r2SCAN predicts that BeCu2Se4Sn (space group C2) has a V/N of 21.6 Å^3/atom.

PBEsol gives A15 V3Ga (space group Pm-3n) (spins ferromagnetic) a V/N of 13.2 Å^3/atom.

PET-OMAD-S (machine-learned potential) predicts that BiLi3Se4 (space group Cmmm) has a V/N of 20.3 Å^3/atom.

HSE06+D3 predicts that C16H24Cl4CuN2 (space group C2) has a V/N of 10.8 Å^3/atom. Experimentally, C16H24Cl4CuN2 (C2) has a volume of 11.25 Å³/atom (293 K, diffraction).